Calculated properties

When ilmenite-type ZnGeO3 (R-3) (+2% uniaxial strain along [1-100]) is calculated with rigid-ion Morse (force field), the V/N is 9.8 A^3/atom.

We ran PET-OMat-S (machine-learned potential) on rock-salt NaBr and found that its V/N is 27.5 A^3/atom. Experiment gives it a volume of 26.65 Å³/atom (305 K, diffraction).